First-principles data

With PBEsol, we obtain for a substitutional Al impurity at the Co site (Al_Co) in IrCoGa2 [P4/mmm, no. 123] (1 in 8) a lattice constant a of 2.968 Å, a lattice constant c of 5.848 Å, a mean distance from the doped site to its 8 nearest neighbours of 2.600 Å and a change in volume per atom of 1.926 %.
With HSE06, we obtain for a Cd2ZnSeTe2(010) slab [Cm, no. 8] (4.4 Å film) an ionization potential of 6.0 eV.
Calculations on a gallium tantalate(010) slab [Pna2_1, no. 33] (9.3 Å film) with HSE12 yield a theoretical smallest direct gap of 5.407 eV.
With HSE06, we obtain for Ba2Ca2Cd2AsPBi2 [Cm, no. 8] a volume of 31 Å³ per atom.
With PBEsol, we obtain for a (001)-oriented film of Au2Ga5 (about 10 Å thick (on the ordered crystal's own axes), with Cu for the outermost Au) a mean distance to the nearest neighbour of 2.521 Å, a height between the outermost atoms of 7.814 Å and a distance from a replaced site to the nearest atom of the rest of the film of 2.395 Å.
Calculations on a substitutional Ta impurity at the Y site (Ta_Y) (next to 12 Si) in Y2RhSi3 [P6_3/mmc, no. 194] (1 in 8) with PET-MAD-S 1.6 (machine-learned potential) yield a substitution energy of 2.8 eV.
With HSE06, we obtain for Na2GeS3 [P2_1/c, no. 14] a lattice constant a of 6.937 Å, a lattice constant b of 15.49 Å, a lattice constant c of 5.826 Å and a β of the conventional cell of 113.4 °.
With r2SCAN+rVV10, we obtain for the (11-20) surface of KIrF6 [R-3m] (11.4 Å film) a largest spin moment on one atom of 1.055 μB.
With WC, we obtain for a Pb7S5Se2(010) slab [P-1, no. 2] (8.5 Å film) a theoretical band gap of 0.6 eV.
Calculations on a neutral S vacancy (site 4 of 5) in Pb4Cd3S5Te2 [P1] (28-atom cell, from the pure elements) with r2SCAN yield a formation energy of 2.3 eV.
With rMS-RPBEl, we obtain for a 2D form of TiSTe [P2/m, no. 10] (4 layers) a density of states within about 0.2 eV of the Fermi level of 0.257 states/eV per atom.
Calculations on Ba3WO6 [R-3] with PBEsol yield a formation energy of -2.8 eV per atom.
With PBEsol, we obtain for Ti6In2N [P4/mmm, no. 123] a bulk modulus of 138 GPa.
Calculations on V3Cr5 [Cmmm, no. 65] with N12 yield a density of states within about 0.4 eV of the Fermi level of 0.822 states/eV per atom.
With HSE06, we obtain for neutral O at an interstitial site (O_i) in Mg3Y3IrCuZn [P3, no. 143] (27-atom cell) a density of states within about 0.4 eV of the Fermi level of 0.592 states/eV per atom.
Calculations on NbW3Se8 [Imm2, no. 44] with r2SCAN yield a density of states within about 0.4 eV of the Fermi level of 0.266 states/eV per atom.
Calculations on LaYNiCu [F-43m, no. 216] with PET-OMat-S (machine-learned potential) yield a volume of 22 Å³ per atom.
Calculations on a substitutional Cd impurity at the Zn site (Cd_Zn) (next to 2 Au, 6 Mg and 2 Zn) in Mg3Au2Zn4 [C2/m, no. 12] (1 in 16) with LDA (remark: doubtful: it includes the strain energy of another functional's geometry) yield a substitution energy of -0.5 eV.
Calculations on ferberite (iron(II) tungstate) [P2/c, no. 13] with r2SCAN yield a volume of 11 Å³ per atom. Experiment gives it a volume of 11.31 Å³/atom (diffraction).
With PET-OMat-S (machine-learned potential), we obtain for the (001) surface of TaNb2O6 [P42/mnm] (17.5 Å film) a surface energy of 1.1 J/m².
With vdW-DF2, we obtain for a Ca3Ag3As2Sb(10-10) slab [P-62m, no. 189] (6.2 Å film) a work function of 3.2 eV.
With PBEsol+SOC, we obtain for a (111)-oriented film of molybdenum dioxide (about 8 Å thick, with Se for the outermost O) a net magnetic moment of 0.2 μB per atom.
Calculations on a neutral missing Ti atom (V_Ti) in Zr4TiNbN6 [P3m1, no. 156] (48-atom cell, from the pure elements) with HSE06 (remark: doubtful: it includes the strain energy of another functional's geometry) yield a formation energy of 2.7 eV.
With MACE-MPA-0+D3(BJ) (machine-learned potential), we obtain for MgCd4Te5 [R3m, no. 160] a lowest optical phonon at the zone centre (negative if imaginary) of 18.22 cm⁻¹.